First-principles data

Formula  Symmetry  Case  Theory  Remark  Result  experiment
SrAg2Te2  P-3m1  -  WC  -  cell volume per atom 28 Å3/atom  -
Cs2KIrH6  Fm-3m  -  r2SCAN  without LO-TO splitting  top zone-centre optical mode 1992 cm⁻¹  -
tetragonal GaHfRh$_{2}$  I4/mmm, no. 139  -  r2SCAN  -  volumetric mass density 12.30 g/cm3; mean nearest-neighbour distance 2.712 Å; mean interatomic distance between gallium and its 8 nearest neighbouring atoms 2.712 Å  -
triclinic AsBi$_{2}$PSn$_{2}$Zn$_{2}$  P1, no. 1  -  HISS  -  cell volume per atom 28 Å3/atom  -
rhombohedral Cd$_{3}$HgS$_{2}$Se$_{2}$  R3m, no. 160  +2.25% shear strain between [0001] and [11-20]  DD-r2SCANH  -  calculated minimum direct energy gap 1.193 eV  -
CaSc3  P-6m2  -  PBEsol  -  cell volume per atom 27 Å3/atom  -
monoclinic CNbTaTe$_{2}$  C2/m, no. 12  -  rVV10  -  compression modulus 59 GPa  -
hexagonal BiTe$_{2}$Ti  P-6m2, no. 187  -  PBEsol  -  net magnetic moment μ 0.0 μB per atom  -
ScAlGe  Cmcm  -  r2SCAN-L  -  cell volume per atom 18 Å3/atom  -
orthorhombic C$_{3}$SiSn$_{2}$  Imm2, no. 44  -  r2SCAN  -  cell volume per atom 14 Å3/atom  -
10H-silicon carbide  P3m1, no. 156  at 4 GPa  PBEsol  without LO-TO splitting  top zone-centre optical mode 960 cm⁻¹  SiC (3-layer polytype, F-43m) at ambient pressure: highest zone-centre phonon = 795 cm⁻¹ (Raman)
trigonal HgMg$_{2}$Se$_{8}$Zn$_{5}$  P3m1, no. 156  +3% uniaxial strain along [11-20]  HSE06  -  frequency of the lowest Γ-point optical mode (negative values denote imaginary frequencies) 18.60 cm⁻¹  -
cubic Li$_{7}$O$_{4}$Rb  P-43m, no. 215  -  MACE-MPA-0 (machine-learned potential)  -  cell volume per atom 11 Å3/atom  -
tetragonal AuHf$_{5}$  P4/mmm, no. 123  -  optB88-vdW  doubtful: it includes the strain energy of another functional's geometry  formation energy from the elements -0.2 eV atom⁻¹  -
orthorhombic Ni$_{6}$TaV  Cmmm, no. 65  -  SCAN+rVV10  -  N(E) within ~0.4 eV of E$_{F}$ 0.594 states/eV per atom  -
LaFeCo2  R-3m  -  WC  -  net magnetic moment μ 0.9 μB per atom  -